{"formula": "NaMgAs", "sg": "P4/nmm, No. 129", "xc": "r2SCAN+rVV10", "cell volume per atom [Å³/atom]": 22, "observed": "volume = 23.26 Å³/atom (diffraction)"}
{"formula": "Nd₂CuGe₃", "sg": "Fmmm, No. 69", "xc": "r2SCAN meta-GGA", "cell volume per atom [Å³/atom]": 21}
{"formula": "Pr₂Zn₂I", "sg": "P6₃/mmc, No. 194", "xc": "r2SCAN+rVV10", "cell volume per atom [Å³/atom]": 27}
{"formula": "AgHg2GaS4", "sg": "Pmn21", "xc": "r2SCAN+rVV10", "cell volume per atom [Å³/atom]": 23}
{"formula": "Li₂HgSiO₄", "sg": "Pmn2₁, No. 31", "xc": "r2SCAN meta-GGA", "cell volume per atom [Å³/atom]": 11}
{"formula": "SrNi₄O₈", "sg": "R3̄m, No. 166", "xc": "HSE06 hybrid DFT", "cell volume per atom [Å³/atom]": 13}
{"formula": "TbNi₄Si", "sg": "Cmmm, No. 65", "xc": "r2SCAN meta-GGA", "cell volume per atom [Å³/atom]": 13}
{"formula": "La₂NiGa₁₀", "sg": "I4/mmm, No. 139", "xc": "r2SCAN+rVV10", "cell volume per atom [Å³/atom]": 19}
{"formula": "Ca₈La₈Fe₈RhSn₇O₄₈", "sg": "P1, No. 1", "xc": "r2SCAN+U", "cell volume per atom [Å³/atom]": 12}
{"formula": "Pd2Cu5Al", "sg": "P4/mmm", "xc": "r2SCAN meta-GGA", "cell volume per atom [Å³/atom]": 13}
{"formula": "Li2Ba2CeO5", "sg": "C2/m", "xc": "HSE06 hybrid DFT", "cell volume per atom [Å³/atom]": 15}
{"formula": "AgIn₃As₂S₂", "sg": "P4̄m2, No. 115", "xc": "HSE06+D3", "cell volume per atom [Å³/atom]": 26}
{"formula": "YBiOSe₂", "sg": "P4/nmm, No. 129", "xc": "r2SCAN+D4", "cell volume per atom [Å³/atom]": 23}
{"formula": "CuPt₂Se₄", "sg": "Fd3̄m, No. 227", "xc": "r2SCAN+rVV10", "cell volume per atom [Å³/atom]": 20}
{"formula": "Zr₁₆Ge₁₆H", "sg": "Pmm2, No. 25", "case": "without spin polarization", "xc": "r2SCAN meta-GGA", "cell volume per atom [Å³/atom]": 18}
{"formula": "Mn₂Mo₃O₈", "sg": "P6₃mc, No. 186", "xc": "HSE06 hybrid DFT", "cell volume per atom [Å³/atom]": 11, "observed": "volume = 11.50 Å³/atom (diffraction)"}
{"formula": "beta-copper(II) selenide", "xc": "r2SCAN+rVV10", "cell volume per atom [Å³/atom]": 19, "observed": "CuSe (P63/mmc): volume = 19.31 Å³/atom (diffraction)"}
{"formula": "RbMg₄As₂P", "sg": "P4/mmm, No. 123", "xc": "r2SCAN+rVV10", "cell volume per atom [Å³/atom]": 25}
{"formula": "RhZr₇Ge₈O₃₂", "sg": "P1, No. 1", "xc": "r2SCAN meta-GGA", "cell volume per atom [Å³/atom]": 10}
{"formula": "CdZn₂Te₃", "sg": "Cc, No. 9", "xc": "r2SCAN meta-GGA", "cell volume per atom [Å³/atom]": 31}
{"formula": "Mg2HgSe3", "sg": "Cc", "xc": "r2SCAN+rVV10", "cell volume per atom [Å³/atom]": 27}
{"formula": "luzonite Ga₀.₇₅Al₀.₂₅As", "sg": "P4̄3m, No. 215", "xc": "r2SCAN meta-GGA", "cell volume per atom [Å³/atom]": 23}
{"formula": "Ba₂GeSb₂", "sg": "P2₁/c, No. 14", "xc": "r2SCAN+rVV10", "cell volume per atom [Å³/atom]": 36}
{"formula": "LiAu₃Ga₃", "sg": "R3m, No. 160", "xc": "r2SCAN meta-GGA", "cell volume per atom [Å³/atom]": 17}
{"formula": "AgZnInTe₃", "sg": "C222₁, No. 20", "xc": "r2SCAN meta-GGA", "cell volume per atom [Å³/atom]": 32}
{"formula": "Dy₃NSe₃", "sg": "Pnma, No. 62", "xc": "r2SCAN+rVV10", "cell volume per atom [Å³/atom]": 23}
{"formula": "Ca₅Ru₁₉P₁₂", "sg": "P6̄2m, No. 189", "xc": "r2SCAN meta-GGA", "cell volume per atom [Å³/atom]": 15}
{"formula": "BaTa₂O₆ (barium metatantalate)", "sg": "P3̄1m, No. 162", "xc": "r2SCAN meta-GGA", "cell volume per atom [Å³/atom]": 16}
{"formula": "21R-Ba₇Ca₂Mn₅O₂₀", "xc": "r2SCAN+U", "cell volume per atom [Å³/atom]": 15}
{"formula": "CsCd₃Sn₂", "sg": "C2/m, No. 12", "xc": "r2SCAN meta-GGA", "cell volume per atom [Å³/atom]": 31}
{"formula": "Ca₃Ga₃Al", "sg": "C2/m, No. 12", "xc": "r2SCAN meta-GGA", "cell volume per atom [Å³/atom]": 24}
{"formula": "Sc₁₂C₅N", "sg": "C2/m, No. 12", "xc": "r2SCAN meta-GGA", "cell volume per atom [Å³/atom]": 18}